Simulation summary

Compound  Space group  Case  Functional  Remark  Result  experiment
Co3 Fe3 Pt2  Pmmm  -  GGA-PBEsol  -  volume 12 Å³ per atom  -
In2 S1 Se1  -  free-standing 2D crystal, in-plane uniaxial ε = +4%, ⊥ shortest lattice translation  MACE-MPA-0 (machine-learned potential)  -  lowest optical phonon at the zone centre (negative if imaginary) 40.94 cm⁻¹  -
Co1 Fe1 Ni1 Pd1  Pmmm  -  PET-OMat-S (machine-learned potential)  -  lowest optical phonon at the zone centre (negative if imaginary) 136.8 cm⁻¹  -
rock-salt KCl  Fm-3m  -  PET-OMAD-S (machine-learned potential)  -  volume 30 Å³ per atom  volume 31.08 Å³/atom (298 K, diffraction)
Mg2CdPAs  P3m1  on the lattice of Mg2ZnPAs  PET-OMAD-S (machine-learned potential)  -  lowest optical phonon at the zone centre (negative if imaginary) 120.7 cm⁻¹  -
La1 Ni2 Se6 Y1  P4/mmm  -  PET-MAD-S 1.6 (machine-learned potential)  without LO-TO splitting  top optical phonon 284 cm⁻¹  -
Ba3 O9 Sr1 Ta2  P-3m1  -  GGA-PBEsol  -  volume 15 Å³ per atom  Ba3 O9 Sr1 Ta2 (P63/mmc): volume 16.34 Å³/atom (diffraction)
rhombohedral perovskite lanthanum chromium oxide  -  -  r²SCAN  -  net moment 0.0 μB per atom  -
S2 Se2 Ta1 W1  -  free-standing 2D crystal, ε_biax = +1% in plane  GGA-PBE  doubtful  work function 5.7 eV  -
Al1 In1 N3 Sc1  P3m1  -  PET-OMat-S (machine-learned potential)  without LO-TO splitting  top optical phonon 644 cm⁻¹  -
CaF2  Fm-3m  +1.5% uniaxial strain along [110], other dimensions held  GW (G0W0 from PBE)  -  theoretical band gap 10.4 eV  unstrained CaF2 (Fm-3m): band gap 12.0 eV (approximate value)
Ir2Al9  P21/c  -  GGA-PBE  -  energy of formation -0.5 eV per atom  -
TaNbV2O10  Pm  -  r²SCAN  -  hole mass (harmonic mean over directions) 2.576 m_e  -
Co9 Fe1  P-6m2  -  MEAM (force field)  -  elastic constant C44 69.19 GPa  -
carbon (C)  -  free-standing 2D crystal, ε_biax = -0.8% in plane  GGA-PBEsol  doubtful  work function 4.2 eV  -
zinc-blende ZnSe  F-43m  -2.4% uniaxial strain along [110]  GGA-PBE  -  hole mass (harmonic mean over directions) 0.223 m_e; energy relative to the unstrained cell 3.488 meV/atom; uniaxial stress, positive in tension -1.868 GPa  unstrained ZnSe (zincblende, F-43m): hole mass 0.6 m_e
O2 Pt1 S2 Sr2  I4/mmm  -  GGA-PBEsol  -  energy of formation -1.6 eV per atom  -
Se5 Te3 W4  Cm  applied [100]–[010] shear of +5.4%  PBE+D3(BJ)  doubtful  mean electron mass 0.43 electron masses  -
Ge1 O2 Zn1  P4/nmm  -  LDA  -  energy of formation -1.2 eV per atom  -
Ge2BiSbTe5  R3m  -0.5% biaxial strain in the (0001) plane  rev-vdW-DF2  doubtful  lattice constant c 53.83 Å  -
W2VCrN4  Pmm2  +2% uniaxial strain along [100]  optB88-vdW  -  density of states within about 0.4 eV of the Fermi level 0.553 states/eV per atom  -
Hf1 Se1 Te1  P3m1  -  optB88-vdW  -  volume 28 Å³ per atom  -
Hg1 Sc1 V1  I4mm  -  GGA-PBEsol  not the ground state  net moment 0.2 μB per atom  -
monoclinic aluminium niobate  C2/m  applied [001]–[010] shear of +5.4%  GGA-PBEsol  -  energy relative to the unstrained cell 7.432 meV/atom; shear stress 3.771 GPa  -
GaAl2  Immm  -  MS2  -  theoretical band gap 0.0 eV  -
titania (TiO2)  P6_222  biaxial ε∥ = +2%, (10-10) plane  GFN1-xTB (tight binding)  doubtful  mean electron mass 2.18 electron masses  unstrained TiO2 (anatase, I41/amd): electron mass 1 m_e (approximate)
Al7CCl12  R-3  on the lattice of Ga7CCl12  GGA-PBE  -  mean distance to the nearest neighbour 2.338 Å; mean distance from the Al site to its 6 nearest neighbours 2.507 Å  -
alpha-scandium  -  -  GGA-PBEsol  -  density of states within about 0.2 eV of the Fermi level 1.946 states/eV per atom  -
NaCl-type hafnium monocarbide  -  -  GGA-PBEsol  -  energy of formation -1.0 eV per atom  formation enthalpy -230.3 kJ/mol (B1, 298 K)
Na1 Nb1 S2  P6_3/mmc  -  r²SCAN  without LO-TO splitting  top optical phonon 413 cm⁻¹  -
Ge1 Mn3  Pm-3n  -  GGA-PBEsol  -  density 8.827 g/cm³; mean distance to the nearest neighbour 2.301 Å; lattice constant a 4.470 Å; mean distance from the Mn site to its 14 nearest neighbours 2.598 Å  -
As1 Ga4 P3  Amm2  -  GFN1-xTB (tight binding)  -  volume 23 Å³ per atom  -